First-principles data

- LiLaPbP2 [Pmmm, orthorhombic], biaxially strained by -0.75% in the (001) plane: PBE atomic volume 22.0 Å^3/atom
- Y2O3 [R-3c]: r2SCAN+rVV10 atomic volume 14.5 Å^3/atom; vs lab value: Y2O3 (Ia-3): volume 15.07 Å³/atom (298 K, diffraction)
- OsFe3B4 [Pm, monoclinic]: PBE minimum distance from Os to its nearest neighbors 2.181 Å, maximum first-shell bond length around osmium 2.283 Å
- antimony(III) selenide [C2/m, monoclinic]: r2SCANh (remark: doubtful: the step to a band edge, which was taken from another method's bands, may not hold here) calculated Eg 0.66 eV; vs lab value: Sb2Se3 (orthorhombic, Pnma): band gap 1.2 eV